Compound; Symmetry; System; Method; Remark; Result; measured
Fe5Co4Si3; Imm2; -; DFT (PBEsol); -; total magnetic moment per atom 1.28 μ_B/atom; -
Y2MnCu4As3; P-4m2; -; DFT (PBEsol); -; total magnetic moment per atom 0.37 μ_B/atom; -
Ba2SnTe3; C2/c; -1.5% (001) biaxial strain; MACE-MPA-0 (machine-learned potential); -; atomic volume 40.5 A^3/atom; -
Hf3V2C2N3; R3m; -; DFT (r2SCAN); -; electronic DOS in a window of about ±0.2 eV centered on the Fermi energy 0.366 states/eV per atom; -
beta-tungsten monoboride; Cmcm; -; AM05; -; "electronic DOS in a window of about ±0.2 eV centered on the Fermi energy 0.403 states/eV per atom; average vF 6.517 10⁵ m/s"; -
Co5SnAs2; Immm; -; hybrid DFT (HSE06); -; total magnetic moment per atom 1.02 μ_B/atom; -
YPd; Pnma; -; PET-OMat-S (machine-learned potential); -; E_f -0.92 eV/atom; YPd (phase not stated): formation enthalpy = -190 kJ/mol (298 K, high temperature calorimetry)
ZrNbCN; Pmma; +0.5% (001) biaxial strain; hybrid DFT (HSE06); -; calculated electronic band gap 0.00 eV; -
C4H5BrN2O; P-1; at 3 GPa; MGGAC; -; calculated electronic band gap 4.05 eV; -
C6H8N10O10; P-1; at 1.5 GPa; rVV10; -; electron effective mass m* 3.74 mₑ; -
cubic Laves phase CaPd2; -; -; r²SCAN+rVV10; -; calculated electronic band gap 0.00 eV; -
Mo2Ir3Au3; Pmmn; -; DFT (r2SCAN); -; electronic DOS in a window of about ±0.4 eV centered on the Fermi energy 0.773 states/eV per atom; -
CsB3S5; P1; ε_[100] = -1.5%, uniaxial; DFT (r2SCAN); doubtful; mh* (harmonic average over directions) 2.156 mₑ; -
Br3F; Cmc21; -; HSE06+D3; -; atomic volume 31.4 A^3/atom; -
Y2FeAu; P4/mmm; -; DFT (r2SCAN); -; spin polarization P close to the Fermi level -26.12 %; -
SnAt2; R-3m; on the lattice of PbAt2; r²SCAN+rVV10+SOC; -; calculated electronic band gap 0.79 eV; -
NiAu; R-3m; on the lattice of PdAu; TPSS; -; "electronic DOS in a window of about ±0.2 eV centered on the Fermi energy 1.217 states/eV per atom; average vF 3.258 10⁵ m/s; spin polarization P close to the Fermi level -69.05 %; largest on-site spin moment 0.616 Bohr magnetons"; -
ordered Zr0.75Ti0.25O2; P-43m; +2.4% biaxial strain parallel to (001), zero out-of-plane strain; rigid-ion Morse (force field); -; "total energy per atom referenced to zero strain 23.12 meV per atom; direction-averaged in-plane stress σip (positive for tension) 13.02 GPa"; -
Ba3Tb2O5Cl2; I4/mmm; -; DFT (r2SCAN); -; largest on-site spin moment 5.828 Bohr magnetons; -
LaNi; Cmcm; -; DFT (r2SCAN); -; "D_calc 7.217 g/cm³; average distance from each atom to its closest neighbor 2.827 Å; a-axis lattice constant 3.818 Å; b-axis lattice constant 11.02 Å; lattice constant c 4.322 Å; mean Ni-site bond distance (CN = 9) 2.933 Å"; a = 3.907, b = 10.81, c = 4.396 Å (on the paper's own axes)
Sr2Co2CP2; C2/m; -; PBEsol+DMFT; -; "largest paramagnetic-state d-shell local moment at long times 0.175 Bohr magnetons; instantaneous d-shell moment (maximum over sites) 1.418 Bohr magnetons; quasiparticle mass renormalization 1.239"; -
TiPt2S2Se4; P3m1; -; rev-vdW-DF2; -; electronic DOS in a window of about ±0.2 eV centered on the Fermi energy 0.238 states/eV per atom; -
Cr2Ru3Rh3Zn4; Pmmm; -; DFT (r2SCAN); -; "electronic DOS in a window of about ±0.4 eV centered on the Fermi energy 0.749 states/eV per atom; spin polarization P close to the Fermi level 30.47 %; largest on-site spin moment 2.160 Bohr magnetons"; -
Sn2NiF6; P-3; FM; DFT (r2SCAN); -; total magnetic moment per atom 0.22 μ_B/atom; -